Computed values

With PBE+U, we obtain for Na2CoV3O10 (Pm) a largest spin moment on one atom of 2.890 μB.
Calculations on calcite-type FeBO3 (R-3c) (-0.8% uniaxial strain along [0001]) with r²SCAN (remark: not the ground state) yield a largest spin moment on one atom of 4.211 μB, an energy relative to the unstrained cell of 0.434 meV/atom and a uniaxial stress, positive in tension of -1.576 GPa. Experimentally, unstrained FeBO3 (R-3c) has an ordered moment of 4.7 μB (for Fe, at 77 K).
Calculations on Mn3Ge (P6_3/mmc) with revTPSS yield a largest spin moment on one atom of 1.658 μB. Experiment gives it an ordered moment of 2.2 μB (for Mn, give or take 0.1, at 10 K, by polarised neutron diffraction, on a single crystal).
Calculations on Cs4Fe3HgF12 (R-3m) with PBE+U yield a largest spin moment on one atom of 4.370 μB.
Calculations on CuInF4 (R-3m) with PBE+U yield a largest spin moment on one atom of 0.000 μB.
Calculations on CaFeOS (Cmc21) (at 2 GPa) with PBE0 yield a largest spin moment on one atom of 3.420 μB.
With HSEsol, we obtain for MgCd2CoO4 (Cm) (-4.5% uniaxial strain along [001], other dimensions held) a largest spin moment on one atom of 2.407 μB.
With GGA-PBE, we obtain for Cr12B3As2P4 (Pm) a largest spin moment on one atom of 1.410 μB.
Calculations on Ba2Co3P4 (Ibam) with GGA-PBE yield a largest spin moment on one atom of 0.000 μB.
Calculations on Li2MnN2 (P-3m1) (+0.75% uniaxial strain along [1-100]) with optB86b-vdW+U yield a largest spin moment on one atom of 3.305 μB.
Calculations on CdI2-type vanadium(II) chloride with PBE+U (remark: not the ground state) yield a largest spin moment on one atom of 2.637 μB.
Calculations on AuCrO2 (C2/m) with GGA-PBEsol yield a largest spin moment on one atom of 2.663 μB.
Calculations on a 2D form of HfMoS4 with r²SCAN (remark: doubtful) yield a largest spin moment on one atom of 1.522 μB.
Calculations on MgNi3O4 (R-3m) (-1.2% biaxial strain in the (11-20) plane) with GGA-PBEsol yield a largest spin moment on one atom of 1.242 μB, an energy relative to the unstrained cell of 2.847 meV/atom and a mean in-plane stress, positive in tension of -4.264 GPa.
Calculations on Li2Tl3VF9 (Pmc2_1) with r²SCAN yield a largest spin moment on one atom of 0.970 μB.
Calculations on TiBiFe2O6 (R3) with r²SCAN yield a largest spin moment on one atom of 3.786 μB.
With mBJ, we obtain for NaY2FeO6 (R-3) (+3% uniaxial strain along [0001], other dimensions held) a largest spin moment on one atom of 2.490 μB.
Calculations on hexagonal Gd2O3 (P-3m1) with GGA-PBE yield a largest spin moment on one atom of 6.899 μB.
With GGA-PBEsol, we obtain for a 2D form of BiVBr6 (+1% uniaxial strain along a shortest lattice vector) a largest spin moment on one atom of 1.874 μB.
With GGA-PBE, we obtain for CdI2-type cobalt bromide a largest spin moment on one atom of 2.470 μB. Experimentally, it has an ordered moment of 2.8 μB (hexagonal, for Co, neutron diffraction).
Calculations on AgFeGe2O6 (C222) with PBE+U yield a largest spin moment on one atom of 4.240 μB.
With r²SCAN+rVV10, we obtain for MnNiCl2I2 (Cm) (+2.4% uniaxial strain along [001]) a largest spin moment on one atom of 4.479 μB.
With GGA-PBE, we obtain for La2FeCo17Ge8 (Fmmm) a largest spin moment on one atom of 2.120 μB.
With GGA-PBE, we obtain for LiCo6Pb4 (R-3m) a largest spin moment on one atom of 1.350 μB.
Calculations on LiAg2CrF6 (P2_1/c) with r²SCAN yield a largest spin moment on one atom of 2.870 μB.
With GGA-PBE, we obtain for PbAl2TiO6 (P-3m1) (remark: doubtful) a largest spin moment on one atom of 0.224 μB.
Calculations on a 2D form of MnCl2 (manganese chloride) with revPBE (remark: not the ground state) yield a largest spin moment on one atom of 4.604 μB.
With GGA-PBEsol, we obtain for a 2D form of NiO8Cl2 a largest spin moment on one atom of 1.604 μB.
With GGA-PBE, we obtain for YVCo3B (P6/mmm) a largest spin moment on one atom of 0.000 μB.
With WC, we obtain for BaMnSb2 (I4/mmm) (at 2 GPa) a largest spin moment on one atom of 3.749 μB. Experiment gives BaMnSb2 (I4/mmm) an ordered moment of 3.95 μB (for Mn, at 4 K, by neutron diffraction, on a single crystal).
Calculations on MgCoO2 (R-3m) with HSE yield a largest spin moment on one atom of 2.625 μB.
Calculations on Gd3ZnAlS7 (P6_3) with PBE+U yield a largest spin moment on one atom of 6.860 μB.